DFT-PBEsol run on AuNi2InSb [P3m1] finished: volume per atom = 16.7 Å^3/atom
DFT (r2SCAN) run on Re2AlGaSi2 [P4mm] finished: volume per atom = 13.5 Å^3/atom
DFT-PBEsol run on MgZrGa6 [C2/m], P4/mmm configuration finished: volume per atom = 17.0 Å^3/atom
MACE-MPA-0 (machine-learned potential) run on Ca2NiGe2 [C2/m] finished: volume per atom = 21.0 Å^3/atom
DFT-PBEsol run on Sr3Sb2O8 [R-3m], +2% biaxial strain in the (0001) plane finished: volume per atom = 16.1 Å^3/atom
DFT-PBEsol run on TiZnCd2 [P4/mmm] finished: volume per atom = 17.5 Å^3/atom
rVV10 run on C16H16N2S4 [P-1] finished: volume per atom = 10.6 Å^3/atom
r²SCAN+rVV10 run on orthorhombic SnSe [Pnma], uniaxial strain ∥ [001]: +0.75% finished: volume per atom = 27.4 Å^3/atom; vs experimental value: unstrained SnSe (Fm-3m): volume = 27.27 Å³/atom (diffraction)
PET-OMat-S (machine-learned potential) run on Ba3Pd2Zn2 [Immm] finished: volume per atom = 31.0 Å^3/atom
DFT (r2SCAN) run on InAl4P4N [Imm2] finished: volume per atom = 19.1 Å^3/atom
MS-B86bl run on GeBi2Se2Te2 [R-3m], at 6 GPa finished: volume per atom = 25.2 Å^3/atom
HSE06+D3 run on Ga2TeS [P63mc] finished: volume per atom = 26.4 Å^3/atom
DFT-PBEsol run on Hf5Ga3 [P6_3/mcm] finished: volume per atom = 19.0 Å^3/atom; vs experimental value: volume = 19.48 Å³/atom (diffraction)
DFT-PBEsol run on TaMoAsP [Imm2], uniaxial strain ∥ [100]: -0.75% finished: volume per atom = 15.6 Å^3/atom
DFT-PBEsol run on HfSn3S7Se [R3m], under biaxial strain of -1.6% in the (0001) plane finished: volume per atom = 22.8 Å^3/atom
DFT-PBEsol run on Ba3V2O8 [R-3m], under biaxial strain of -2% in the (0001) plane finished: volume per atom = 15.1 Å^3/atom; vs experimental value: unstrained Ba3V2O8 (R-3m): volume = 15.70 Å³/atom (diffraction)